DFT results

| crystal | symmetry | system | functional | theoretical smallest direct gap [eV] | measured |
|---|---|---|---|---|---|
| InGa3N4 | Amm2 | -2% biaxial strain in the (001) plane | r2SCAN meta-GGA | 1.166 | In0.25Ga0.75N (alloy, wurtzite, P63mc): band gap = 2.71 eV (film, spectroscopic ellipsometry) |